Computed values

HSE06 run on AgIn₂ in P4/mmm (remark: doubtful: it includes the strain energy of another functional's geometry) finished: formation energy = -0.03 eV/atom
WC run on CuAu-type copper indium sulfide (remark: doubtful: it includes the strain energy of another functional's geometry) finished: formation energy = -0.51 eV/atom; vs measured: CuInS2 (I-42d): formation enthalpy -221.7 kJ/mol
MACE-MPA-0 (machine-learned potential) run on Mg₃Hg₃Zn₂O₈ in P4mm finished: formation energy = -1.41 eV/atom
PET-OMat-S+D3(BJ) (machine-learned potential) run on LiGeP in P3m1 finished: formation energy = -0.33 eV/atom
r2SCAN run on Na3Li2InO4 in C2 finished: formation energy = -1.57 eV/atom
r2SCAN run on Y₆AlSn in P4/mmm finished: formation energy = -0.33 eV/atom
SCAN run on ordered Cs₀.₇₅Rb₀.₂₅Br in Cmmm (remark: doubtful: it includes the strain energy of another functional's geometry) finished: formation energy = -2.09 eV/atom
HSE06 run on Y₂Ti₂SiGe in Imma finished: formation energy = -0.76 eV/atom
r2SCAN+D3(BJ) run on ordered SiSe₁.₇₅S₀.₂₅ in P3m1 finished: formation energy = -0.43 eV/atom
HSE06 run on Cd₃Hg₂S₄Se in R3m finished: formation energy = -0.56 eV/atom
PBEsol run on Gd₄Pd₃PtBi₄ in P-43m finished: formation energy = -0.98 eV/atom
LDA run on RuAlO₄ in P2₁/c (remark: doubtful: it includes the strain energy of another functional's geometry) finished: formation energy = -2.20 eV/atom